[PBEsol] IrPtSi₂ (P2₁/m), (010) face, 5.3 Å film: average DOS within approximately ±0.2 eV of the Fermi level = 0.431 states/eV per atom
[PBE] NbO₂, isolated sheet, under +1% of biaxial strain in its plane: lattice parameter a = 3.005 Å, vertical height h between the lowest and highest atoms = 2.342 Å
[revPBE] PdNiSi₂ (Pmn2₁), (100) face, 8.5 Å film (remark: doubtful: it includes the strain energy of another functional's geometry): surface energy per unit area = 1.6 J/m²
[r²SCAN] ordered Mg₀.₈Zn₀.₂O (C2/m): computed largest energy gap near the Fermi level = 4.357 eV, computed highest occupied to lowest unoccupied eigenvalue gap = 4.357 eV
[SevenNet-l3i5 (machine-learned potential)] TaHf₅CN₅ (P3m1), neutral vacancy on the N sublattice (site 3 of 5), 36-atom cell, from the pure elements: defect formation energy = 3.5 eV
[PBEsol] Ni3In2S2 (R-3m), neutral N interstitial, 28-atom cell: average DOS within approximately ±0.4 eV of the Fermi level = 0.479 states/eV per atom
[PET-OMat-S (machine-learned potential)] AuGaO2 (P63/mmc), neutral Ga vacancy, 32-atom cell, from the pure elements: defect formation energy = 5.8 eV
[PBE] ReRh, (110) film, about 10 Å thick ({100} on the underlying cubic axes), with Co for the outermost Rh: total magnetic moment per atom = 0.2 Bohr magnetons per atom
[r²SCAN] Ta₂NbCN₂ (Amm2), (010) face, 18.3 Å film: surface energy per unit area = 3.4 J/m²
[GFN1-xTB (tight binding)] InGa₂Al₄PAs₆ (Cm): average volume per atom = 23 Å^3/atom
[r²SCAN] NbSiC₂ (P6₃mc), neutral C on the Si site, 32-atom cell, from the pure elements: defect formation energy = 4.6 eV
[PBE] TaV (P2₁/m), (100) face, 11.0 Å film: work function Φ = 3.7 eV
[PBE] CaAl₂Si₂ (P3̄m1), (112̄0) face, 4.2 Å film: surface energy per unit area = 0.9 J/m²
[HSE06] Ba2ZrTiO6 (Fm-3m): computed largest energy gap near the Fermi level = 3.752 eV, computed highest occupied to lowest unoccupied eigenvalue gap = 3.752 eV [observed: Ba2ZrTiO6 (alloy, Pm-3m): band gap = 3.3 eV (diffuse reflectance)]
[PBEsol] rock-salt SnSe, (110) face, 6.3 Å film: work function Φ = 4.2 eV [observed: SnSe (Pnma): work function = 3.9 eV]
[LDA] Te, thin film exposing the (101̄1) face, about 10 Å thick: work function Φ = 4.6 eV
[LDA] cubic BaTiO₃: Hill shear modulus = 127.5 GPa, E_Hill = 313.7 GPa, polycrystalline Poisson's ratio ν (Hill average) = 0.230, polycrystalline P-wave velocity = 7.599 km/s, vt (polycrystal) = 4.499 km/s, Debye temperature (elastic) = 642.9 K [observed: Young's modulus = 120 GPa (cubic, ceramic, above Tc); BaTiO3 (P4mm): longitudinal speed of sound = 5.5 km/s, transverse speed of sound = 3.16 km/s (ceramic, poled, 90° cut to poling axis); BaTiO3 (tetragonal, P4mm): shear modulus = 67 GPa (293 K, polycrystal average from single-crystal data), Poisson's ratio = 0.332 (293 K, polycrystal average from single-crystal data)]
[PBEsol] HfZrGeSi₃N₈ (Pm): electron band mass = 1.02 m_0
[LAK] GaAl₂AsSb₂ (P3m1) (remark: doubtful: it includes the strain energy of another functional's geometry): ΔHf = -0.3 eV/atom
[PBEsol] Ga₃AsN₂ (Cmc2₁), neutral Ga self-interstitial, 36-atom cell, from the pure elements: defect formation energy = 5.1 eV
[PBEsol] HfSnO₄ (P2₁/m), (010) face, 5.2 Å film (remark: doubtful: it includes the strain energy of another functional's geometry): surface energy per unit area = 1.8 J/m²
[r2SCAN+D4] ordered GaTe₀.₅Se₀.₅ (R3m), isolated sheet, 1 layer (remark: doubtful): valence band maximum below the vacuum level = 5.3 eV
[HSE06@PBE] ordered GaSe₀.₅S₀.₅ (P3m1), isolated sheet, 1 layer (remark: doubtful): valence band maximum below the vacuum level = 6.7 eV
[HSE06@PBE] HgCdS2 (P63mc), (10-10) surface, 10.8 Å film: computed bandgap energy = 1.5 eV